Simulation summary

hexagonal MnIn2TiO6 in P-6m2, -3% uniaxial strain along [11-20]; DFT-LDA; mean atomic volume 11.3 Å3/atom
Ruddlesden-Popper Sr2ZrO4 in I4/mmm, -4.5% biaxial strain in the (001) plane; BLYP; mean atomic volume 15.4 Å3/atom
TaW in Pm-3m; PET-OMat-S (machine-learned potential); mean atomic volume 17.1 Å3/atom
rhombohedral Cs2ClI in R-3m; MACE-MPA-0 (machine-learned potential); mean atomic volume 51.1 Å3/atom
rhombohedral NiClI in R3m, at 4 GPa; PBE+D3(BJ); mean atomic volume 21.3 Å3/atom
hexagonal TiPdGe in P-62m, -1% uniaxial strain along [11-20]; DFT (PBEsol); mean atomic volume 15.2 Å3/atom [measured: unstrained TiPdGe (P-62m): volume 15.52 Å³/atom (293 K, diffraction)]
monoclinic Hf2TiGeSi4 in Pm, +1.2% uniaxial strain along [010]; PET-OMat-S (machine-learned potential); mean atomic volume 16.9 Å3/atom
delta-MoN in P63mc, -1% biaxial strain in the (0001) plane; PET-OMAD-S (machine-learned potential); mean atomic volume 9.7 Å3/atom [measured: unstrained MoN (P63mc): volume 10.01 Å³/atom (diffraction)]